Calculated properties

orthorhombic B<sub>3</sub>N<sub>2</sub>P in Fmm2 by r2SCAN+D3(BJ) => calculated E<sub>g</sub> 0.49 eV
tetragonal Sc<sub>3</sub>PtMn<sub>2</sub> in P4/mmm by PBEsol+DMFT => highest long-lived on-site d-electron moment in the paramagnetic (PM) phase 3.162 μB, max. instantaneous d moment 3.391 μB
TiNi4Au in F-43m, at 5 GPa by MACE-MPA-0 (machine-learned potential) => atomic volume 12.4 A^3/atom
LaCoGe in P4/nmm, spins alternating (110) planes by DFT (r2SCAN) => net magnetization 0.00 μB/atom
tetragonal Nb<sub>3</sub>WMo<sub>4</sub> in P4/mmm by hybrid DFT (HSE06) (remark: without LO-TO splitting) => highest optical phonon frequency at Γ 270 1/cm
rhombohedral Pb<sub>2</sub>ScBiO<sub>6</sub> in R-3, +1.5% uniaxial strain along [0001] by SevenNet-l3i5+D3(BJ) (machine-learned potential) => elastic strain energy 1.301 meV per atom, stress along the uniaxial loading direction (positive for tension) 1.923 GPa
monoclinic Mg<sub>3</sub>ZnHf<sub>4</sub>Co<sub>6</sub> in Pm by PET-OMat-S (machine-learned potential) => lowest zone-center optical phonon frequency (negative if imaginary) 72.02 1/cm
trigonal W<sub>2</sub>Mo<sub>2</sub>Se<sub>3</sub>Te<sub>5</sub> in P3m1, -4.5% biaxial strain in the (0001) plane, other dimensions held by r2SCAN+rVV10 => hole eff. mass (directional harmonic avg.) 0.564 m₀, elastic strain energy 62.62 meV per atom, avg. in-plane stress (+ = tension) -10.27 GPa
trigonal Pd<sub>2</sub>Sn<sub>3</sub> in P-3m1 by PBEsol+DMFT => highest long-lived on-site d-electron moment in the paramagnetic (PM) phase 0.014 μB, max. instantaneous d moment 0.691 μB, m*/m<sub>band</sub> 1.009
monoclinic AgCdInSe<sub>3</sub> in Cc by DFT (PBEsol) => atomic volume 27.7 A^3/atom
tetragonal La<sub>3</sub>Ni<sub>2</sub>S<sub>6</sub> in I4/mmm by DFT (LDA) => density of states within about 0.4 eV of the Fermi energy 0.626 states/eV per atom
rock-salt YN in Fm-3m by DFT (PBEsol) (remark: without LO-TO splitting) => highest optical phonon frequency at Γ 191 1/cm
trigonal Pb<sub>4</sub>Mg<sub>2</sub>Se<sub>5</sub>Te in P-3m1 by TPSS => calculated direct gap E<sub>g</sub>,dir 0.507 eV
orthorhombic BaTiO<sub>3</sub>, +3% shear strain between [010] and [100] by PET-OMat-S (machine-learned potential) => elastic strain energy 4.018 meV per atom, shearing stress (τ) 3.177 GPa
Ca2Ta2O7 in Fd-3m, -0.5% uniaxial strain along [110] by PET-OMAD-S (machine-learned potential) => atomic volume 12.8 A^3/atom [expt.: unstrained Ca2Ta2O7 (Fd-3m): volume 12.67 Å³/atom (diffraction)]
PtTl2F6 in P-3m1, +3% uniaxial strain along [1-100] by PET-OMat-S (machine-learned potential) => elastic strain energy 0.879 meV per atom, stress along the uniaxial loading direction (positive for tension) 0.509 GPa
monoclinic Sn<sub>2</sub>Cu<sub>5</sub>S<sub>7</sub> in C2, -1.2% biaxial strain in the (100) plane by DFT (r2SCAN) => atomic volume 19.3 A^3/atom [expt.: unstrained Sn2Cu5S7 (C2): volume 19.59 Å³/atom (293 K, diffraction)]
rhombohedral V<sub>4</sub>IrNi<sub>3</sub> in R-3m, at 6 GPa by DFT (r2SCAN) => net magnetization 0.29 μB/atom
AuInSe2 in I-42d by WC (remark: doubtful: it includes the strain energy of another functional's geometry) => formation energy -0.25 eV atom⁻¹
tetragonal Ni<sub>3</sub>AlSi<sub>2</sub> in P4/mmm, at 2.5 GPa by r2SCAN-L => spectral reflectance at 589 nm 54.27 %, n(589 nm) 2.686, k (589 nm) 3.147, n(193 nm) 2.107, k (193 nm) 3.243
Ba4TiRuO8 in Cmmm, -0.5% uniaxial strain along [010] by v2-sregTM => maximum local spin moment 1.342 μB
cubic ScAgCd<sub>2</sub> in Fm-3m by DFT (LDA) => bulk modulus B 112 GPa
orthorhombic CBr<sub>2</sub>Se<sub>4</sub> in Pna2<sub>1</sub>, +1.5% uniaxial strain along [010], other dimensions held by rVV10 (remark: doubtful: it relaxed to a cell whose proportions differ from the given one's by over 8%) => electron effective mass 0.46 m₀
ZrPdAuIn in F-43m by optB88-vdW => atomic volume 18.9 A^3/atom
trigonal Na<sub>2</sub>BePbP<sub>2</sub> in P3m1 by B1WC => atomic volume 21.5 A^3/atom
monoclinic Mo<sub>4</sub>W<sub>5</sub> in C2/m, -1% biaxial strain in the (001) plane by DFT (PBEsol) => atomic volume 15.4 A^3/atom
tetragonal CrPt<sub>5</sub>P in P4/mmm by OFR2 => density of states within about 0.2 eV of the Fermi energy 0.735 states/eV per atom, spin polarization near E<sub>F</sub> 78.17 %, maximum local spin moment 3.176 μB
monoclinic Ru<sub>2</sub>Hf<sub>2</sub>C<sub>3</sub> in C2/m, +0.75% uniaxial strain along [001] by DFT (r2SCAN) => density of states within about 0.2 eV of the Fermi energy 0.501 states/eV per atom, elastic strain energy 0.649 meV per atom, stress along the uniaxial loading direction (positive for tension) 2.164 GPa
tetragonal Mg<sub>4</sub>CuGa in I422, +1.6% biaxial strain in the (110) plane by DFT (r2SCAN) => density of states within about 0.2 eV of the Fermi energy 0.328 states/eV per atom, avg. in-plane stress (+ = tension) 1.813 GPa
cubic TiCo in Pm-3m, +2% biaxial strain in the (110) plane by DFT (r2SCAN) => calculated E<sub>g</sub> 0.00 eV [expt.: unstrained TiCo (Pm-3m): band gap 0 eV (a metal, no gap)]
orthorhombic CTe<sub>2</sub> in Pnma by r2SCAN+D3(BJ) => atomic volume 34.8 A^3/atom
orthorhombic BaSrPb<sub>4</sub>O<sub>6</sub> in Amm2, on the lattice of BaSrSn4O6 by hybrid DFT (HSE06) => calculated E<sub>g</sub> 2.01 eV